Simulation summary

crystal & symmetry & system & experiment & functional & remark & result \\
\hline
orthorhombic Ga1 Sc1 Te3 & Cmc2$_1$, #36 & - & - & rVV10 & - & enthalpy of formation -0.73 eV atom⁻¹ \\
monoclinic Cl3 Sn1 & C2/m, #12 & under 2 GPa & - & r²SCAN+D3(BJ) & doubtful: the cells may differ in a second way, such as a distortion that only some of them made, so their differences needn't come from the stated change; without LO-TO splitting & highest optical phonon frequency at Γ 389 1/cm \\
tetragonal magnesium boron nitride & P4/mmm, #123 & (001)-plane biaxial strain: -1.5% & - & HSE06 hybrid DFT & without LO-TO splitting & highest optical phonon frequency at Γ 1806 1/cm \\
tetragonal Li1 Pt2 Ru1 & P4/mmm, #123 & - & - & r2SCAN meta-GGA & - & electronic density of states near the Fermi level (within about 0.2 eV) 0.874 states/eV per atom; average electron speed at the Fermi level 4.078 10⁵ m/s; orientationally averaged unscreened plasma frequency 6.382 eV; intraband plasma energy for polarisation parallel to the basal plane 7.353 eV; bare c-axis plasma frequency ω$_p$,c 3.749 eV; direction-averaged ρλ 6.793 10⁻¹⁶ Ω m² \\
WPt2Cu & P4/mmm & - & - & rev-vdW-DF2 & - & frequency of the lowest Γ-point optical mode (negative values denote imaginary frequencies) 98.25 1/cm \\
trigonal C3 Ge1 Sn2 & P3m1, #156 & - & - & HSE06 hybrid DFT & - & theoretical minimum direct band gap 2.068 eV \\
tetragonal Au1 Ba4 Zn1 & P4/mmm, #123 & - & - & HSE06 hybrid DFT & - & theoretical energy gap 0.00 eV \\
rhombohedral Mg1 Sr4 Te5 & R$\bar{3}$m, #166 & - & - & GAM & doubtful & effective mass of electrons 0.21 m0 \\
orthorhombic Hf2 N2 Nb1 Ti1 & Amm2, #38 & - & - & OFR2 & - & cell volume per atom 13.9 Å3/atom \\
orthorhombic Fe1 Mn5 & Cmmm, #65 & - & - & r2SCAN meta-GGA & doubtful & electronic density of states near the Fermi level (within about 0.2 eV) 0.539 states/eV per atom; spin polarisation of the electronic states near the Fermi level 16.75 %; largest on-site spin moment 3.573 μ_B \\
orthorhombic ordered PbSe$_{0.5}$Te$_{0.5}$ & Pmm2, #25 & +2.4% [010] uniaxial strain & - & r2SCAN meta-GGA & - & frequency of the lowest Γ-point optical mode (negative values denote imaginary frequencies) -59.71 1/cm \\
tetragonal Au1 B1 Cu1 Ga1 O4 & I$\bar{4}$, #82 & - & - & MACE-MPA-0 (machine-learned potential) & - & cell volume per atom 11.0 Å3/atom \\
hexagonal aluminum nitride & P6$_3$/mmc, #194 & - & AlN (F-43m): highest zone-centre phonon 646 cm⁻¹ (film, infrared spectroscopic ellipsometry) & HSE06 hybrid DFT & without LO-TO splitting & highest optical phonon frequency at Γ 807 1/cm \\
rhombohedral Cr1 Rb1 S2 & R3m, #160 & - & - & SevenNet-l3i5 (machine-learned potential) & - & Hill-averaged shear modulus G$_H$ 29.10 GPa; Hill-averaged Young's modulus 73.58 GPa; elastic stiffness constant C$_{11}$ 92.23 GPa; elastic stiffness constant C$_{12}$ 34.41 GPa; elastic stiffness constant C$_{13}$ 27.55 GPa; elastic stiffness constant C$_{33}$ 104.8 GPa \\
orthorhombic indium monosulfide & Pnnm, #58 & (001)-plane biaxial strain: +0.5% & - & PBEsol+D3 & doubtful: it relaxed to a cell whose proportions differ from the given one's by over 8% & total energy per atom referenced to zero strain 0.365 meV per atom; average in-plane stress (σ$_{xx}$ + σ$_{yy}$)/2 (tensile > 0) 0.511 GPa \\
KHI2 & I4/mcm & - & - & SevenNet-0 (machine-learned potential) & - & frequency of the lowest Γ-point optical mode (negative values denote imaginary frequencies) -1102 1/cm \\
trigonal Mo1 Se3 Te1 Zr1 & P3m1, #156 & - & - & HSE03 & - & theoretical energy gap 0.00 eV \\
orthorhombic ordered Cs$_{0.5}$Rb$_{0.5}$O & C222$_1$, #20 & - & - & GGA-PBEsol & - & harmonic mean of the directional hole effective masses 4.189 m0; Hill-averaged shear modulus G$_H$ 9.24 GPa; Hill-averaged Young's modulus 25.13 GPa; maximum zone-centre vibrational frequency of the computational cell 836.2 1/cm; enthalpy of mixing ΔH$_{mix}$ from the Cmce end members CsO and RbO 4.511 meV per atom; Poisson's ratio from the Hill-averaged bulk and shear moduli 0.359 \\
Ba1 Pd1 Si2 Sn1 & I4mm & on the lattice of BaPdGeSi2 & - & GGA-PBEsol & - & intrinsic resistivity at 300 K 17.4 μΩ cm \\
tetragonal Al4 Ba1 & I4/mmm, #139 & - & formation enthalpy -28 kcal/mol, or -0.243 eV/atom (298 K) & TPSS & doubtful: it includes the strain energy of another functional's geometry & enthalpy of formation -0.22 eV atom⁻¹ \\
rhombohedral Ca1 Mg1 O2 & R$\bar{3}$m, #166 & (0001)-plane biaxial strain: -2.4% & - & GGA-PBEsol & - & theoretical minimum direct band gap 4.675 eV \\
Sr4YSc7O16 & Pm & at 4 GPa & - & HSE06 hybrid DFT & - & theoretical minimum direct band gap 5.176 eV \\
orthorhombic ordered MgS$_{0.25}$Se$_{0.75}$ & Amm2, #38 & - & - & TM & - & theoretical energy gap 2.94 eV \\
trigonal Co2 Ge1 Zn2 & P$\bar{3}$m1, #164 & -0.8% [11$\bar{2}$0] uniaxial strain & - & HSE06 hybrid DFT & - & theoretical energy gap 0.00 eV \\